Computed values

Cu3In2AlO6 (copper indium aluminum oxide) (C2/m), (100) face, 15.2-Å-thick slab | PBEsol | γ_surf: 1.24 J m⁻²
HfTiN2 (hafnium titanium nitride) (P2/m) | PBE | near-Fermi-level density of states (DOS, window half-width ≈ 0.4 eV): 0.417 states/eV per atom
fcc Ni (111) surface, 4.0-Å-thick slab | LDA | electron work function: 5.31 eV; vs measured: work function = 5.22 eV (fcc, single crystal, (111) face, thermionic emission)
TaNbO5 (tantalum niobium oxide) (Pmn2_1), N incorporated on the O sublattice (NO) (next to 2 Ta), 10% N-doped | HSEsol | calculated E_gap (HOMO-LUMO): 0.000 eV | net spin magnetisation per cell: 1 Bohr magnetons | largest on-site spin moment: 0.641 Bohr magnetons
Hf5Zr2N7 (R-3m) | optB86b-vdW (remark: doubtful: it includes the strain energy of another functional's geometry) | ΔH_f: -1.99 eV atom⁻¹
MoTeSe (C2/m), sheet, 1 layer | r2SCAN+D3(BJ) | average nearest-neighbor distance: 2.591 Å | out-of-plane distance between the outermost atoms: 3.748 Å | unit-cell edge length a: 3.416 Å | b lattice parameter: 5.899 Å
α-cristobalite-like CO2 (P41212), (100) surface, 8.0 Å film | LDA | valence band maximum below the vacuum level: 8.46 eV
α-SnS (Pnma) | GLLB-SC | calculated direct band gap: 1.770 eV; vs measured: smallest direct gap = 1.3 eV (orthorhombic, bulk)
ZrN (zirconium nitride), (10-10) film, ≈8 Å thick, Zr → Ta substitution at the outermost Zr sites | PBEsol | near-Fermi-level density of states (DOS, window half-width ≈ 0.2 eV): 0.334 states/eV per atom
Cu2ZnHfS4 (copper zinc hafnium sulfide) (I-4), Co incorporated on the Cu sublattice (CoCu) (site 1 of 2), 1-in-8 replacement | PBEsol+U | net spin magnetisation per cell: 2 Bohr magnetons | largest on-site spin moment: 1.971 Bohr magnetons
TaVP2 (Imm2) | PBE | cell volume per atom: 14.7 Å³/atom
LiScO2 (lithium scandium oxide) (P4_12_12), (001) face, 8.2-Å-thick slab | rSCAN | calculated E_g: 3.87 eV
GeP, sheet | revPBE | ΔH_f: -0.02 eV atom⁻¹
Nb2WMoS8 (P3m1), Ta substituting for Nb (site 1 of 2), 12.5% Ta | PBE+D3(BJ) | near-Fermi-level density of states (DOS, window half-width ≈ 0.4 eV): 0.347 states/eV per atom
ZrSnTe (zirconium tin telluride) (P4/nmm), (100) face, 10.3-Å-thick slab | PBEsol (remark: doubtful: it includes the strain energy of another functional's geometry) | γ_surf: 0.97 J m⁻²
α-cristobalite SiO2 (P43212), (001) surface, 7.0 Å film | PBE+D3(BJ) | conduction band minimum below the vacuum level: 4.57 eV; vs measured: SiO2 (phase not stated): electron affinity = 0.9 eV
NiAs-type CuSn | LDA | near-Fermi-level density of states (DOS, window half-width ≈ 0.2 eV): 0.321 states/eV per atom | average band velocity magnitude at E_F: 11.71 10⁵ m/s
Fe2Ni3 (C2/m) | PBEsol | cell volume per atom: 10.7 Å³/atom
K2MgZnF6 (potassium magnesium zinc fluoride) (Fm-3m), neutral Cu interstitial (Cu_i), vs. pure elements, 30 atoms/cell | MACE-MPA-0 (machine-learned potential) | energy of formation: 4.17 eV
TiWRh2 (P4/mmm), (110) surface, 5.9 Å film | PBEsol | average nearest-neighbor distance: 2.569 Å | film thickness measured between the outermost atomic centers: 4.495 Å | minimum nearest-neighbour distance: 2.515 Å
Ta2WSi6 (tantalum tungsten silicide) (C222), (001) face, 6.5-Å-thick slab | PBEsol | near-Fermi-level density of states (DOS, window half-width ≈ 0.2 eV): 0.779 states/eV per atom
CdHgSe2 (cadmium mercury selenide) (P3m1) | PBEsol | ΔH_f: -0.37 eV atom⁻¹
CuAu-type BiNa (101) surface, 16.9-Å-thick slab | WC (remark: doubtful: it includes the strain energy of another functional's geometry) | γ_surf: 0.31 J m⁻²
δ′-NbN (P63/mmc) | LDA | near-Fermi-level density of states (DOS, window half-width ≈ 0.4 eV): 0.213 states/eV per atom
cubic Laves phase PbAu2 | r2SCAN | unit-cell edge length a: 8.045 Å; vs measured: a = 7.914 Å (cubic Laves phase, 300 K, x-ray diffraction)
MgLa2TiO6 (R-3), (11-20) surface, 8.4 Å film | PBE | calculated E_g: 3.15 eV
Hf2RuNi (P4/mmm), (110) surface, 4.5 Å film | WC | near-Fermi-level density of states (DOS, window half-width ≈ 0.2 eV): 0.594 states/eV per atom
Al2PAs (Pmn21), (100) surface, 9.9 Å film | HSEsol | calculated direct band gap: 1.469 eV
ZnCdSSe (P3m1), -1% biaxial strain in the (0001) plane, indexed on the ordered cell | PBE | unit-cell edge length a: 4.079 Å | unit-cell edge length c: 6.812 Å
Mg3Al2N4 (magnesium aluminum nitride) (C2/c), Na incorporated on the Mg sublattice (NaMg) (12-fold site), 8.33% Na-doped | HSE06 | calculated largest eigenvalue gap in the neighborhood of the Fermi level: 3.501 eV | calculated E_gap (HOMO-LUMO): 0.000 eV | largest on-site spin moment: 0.100 Bohr magnetons
BiNaAsBr (R3m), sheet, layer number N = 1 | LDA (remark: doubtful) | conduction band minimum below the vacuum level: 4.04 eV
WGeSi (110) surface (I4mm), 11.5-Å-thick slab | PBE (remark: doubtful: it includes the strain energy of another functional's geometry) | γ_surf: 1.95 J m⁻²